DFT results

- potassium tetrabromomercurate (Fd-3m): r2SCAN+rVV10 shear modulus 3 GPa, Young's modulus 10 GPa
- CsNaMn2As2 (P4mm), double counting: following, kelvin: 600: PBEsol+DMFT at 600 K, paramagnetic paramagnet's gap by DMFT 0.0 eV, paramagnet's largest lasting local moment along one axis by DMFT 4.58 μB, largest instantaneous local moment along one axis by DMFT 4.63 μB
- Sr2LuSbO6 (C2/m): DFT (r2SCAN) electronic permittivity by r2SCAN 3.76
- KBa2FeO3 (P4mm): DFT (r2SCAN) calculated band gap 0.00 eV
- Cs2AuN3 (P4/mmm): DFT (r2SCAN) net magnetic moment 0.00 μB/atom
- YbNi (Pnma): DFT (r2SCAN) volume 19.7 Å³/atom
- CaGeP2 (I-42d): hybrid DFT (HSE06) volume 23.1 Å³/atom
- Mg4Co2PtO8 (I4/mmm): r2SCAN+U energy above competing phases 31 meV/atom
- Sm2MnTiO6 (P21/c): hybrid DFT (HSE06) (remark: 4f levels left out) calculated band gap 3.24 eV
- BaAlSn (P3m1): DFT (r2SCAN) volume 32.6 Å³/atom
- Tl3ScF6 (R-3c): hybrid DFT (HSE06) calculated least direct gap 5.33 eV
- Ba2MnTcO6 (P-3m1): r2SCAN+U volume 13.4 Å³/atom
- K2BeSnTe4 (I-42m): hybrid DFT (HSE06) calculated band gap 1.40 eV
- Li4HfGeN4 (P21/m): DFT (r2SCAN) volume 10.0 Å³/atom
- Cu2SO5 (I41/amd): a learned potential, which relaxed it where DFT didn't volume, as a learned potential alone relaxes it 10.73 Å³ per atom, formation energy, as a learned potential alone relaxes it -1.147 eV per atom, energy above rivals, as a learned potential alone relaxes it 53 meV per atom
- CoFeSe4 (P21/c): r2SCAN+rVV10 largest atomic moment 1.13 μB, magnetisation 0.12 T, size of the spin polarisation at Fermi level 94 %, lead of parallel spins over the best other order 22 meV per magnetic atom
- Ca2MoCl6 (Pmma): r2SCAN+U+rVV10 density 2.79 g/cm³
- Bi2Sb2TeS5 (P-1): r2SCAN+D4 volume 27.4 Å³/atom
- VCr4 (I4/m), spin polarisation off: DFT (PBE) volume 11.9 Å³/atom
- BaPdCl6 (R-3m): r2SCAN+rVV10 calculated band gap 0.82 eV
- SrRuH3 (Pm-3m): DFT (r2SCAN) largest atomic moment 0.48 μB, magnetisation 0.18 T, size of the spin polarisation at Fermi level 31 %, lead of parallel spins over the best other order 1 meV per magnetic atom
- BaGaSiH (P63mc): DFT (r2SCAN) density 4.72 g/cm³, cohesive energy 3.46 eV/atom
- BiCo2F9 (C2): r2SCAN+U volume 13.7 Å³/atom
- KPrGeSe4 (P21): DFT (PBE) volume 31.2 Å³/atom; vs lab value: volume = 29.20 Å³/atom (298 K, diffraction)
- Mn4O3 (P-42m): DFT (r2SCAN) net magnetic moment 0.00 μB/atom
- KSb (P21/c): hybrid DFT (HSE06) calculated band gap 1.24 eV; vs lab value: band gap = 0.9 eV
- H4P3O2Cl7 (P1): r2SCAN+rVV10 density 1.82 g/cm³, energy above competing phases 86 meV/atom, cohesive energy 3.04 eV/atom
- potassium cuprate(III) (Cmcm): DFT (PBE) volume 18.3 Å³/atom; vs lab value: volume = 17.39 Å³/atom (diffraction)
- Ag3TaSe4 (I-42m): DFT (PBE) net magnetic moment 0.00 μB/atom
- YWC2 (Pnma): DFT (r2SCAN) density 9.46 g/cm³, cohesive energy 7.21 eV/atom, states at Fermi level 0.28 per eV per atom
- YSc2S4 (Cmcm): r2SCAN+rVV10 net magnetic moment 0.00 μB/atom
- PmCuSi (I41md): DFT (r2SCAN) formation energy -0.68 eV/atom